r²SCAN predicts that Al8Zn2V in C2/m, no. 12 has a ⟨V_Bader⟩(V) of 13.8 Å^3, a ⟨V_Bader⟩(Zn) of 17.1 Å^3 and a ⟨V_Bader⟩(Al) of 15.2 Å^3.
r²SCAN gives Ni3Sr2P3 in Immm, no. 71 a Sr 4d partial density of states at the Fermi level per eV per Sr atom of 0.19, a Ni 3d partial density of states at the Fermi level per eV per Ni atom of 0.67 and a P 3p partial density of states at the Fermi level per eV per P atom of 0.31.
r²SCAN gives RuMoP in Pnma, no. 62 (remark: metallic, and in good metals electrons carry most of the heat) a ratio of bulk to shear moduli (K/G) of 2.24, a longitudinal acoustic velocity of 6.88 km/s, a transverse sound velocity of 3.64 km/s, a Debye sound velocity v_D of 4.07 km/s, a Θ_D of 509 K and a minimum lattice thermal conductivity κ_min of 1.4 W/m-K.
HSE06 predicts that epsilon-InSe has a calculated min. direct gap of 1.15 eV and a calculated E_gap with SO coupling of 1.13 eV. As measured, it has a band gap of 1.31 eV (4 K, near-band-edge photoluminescence peak).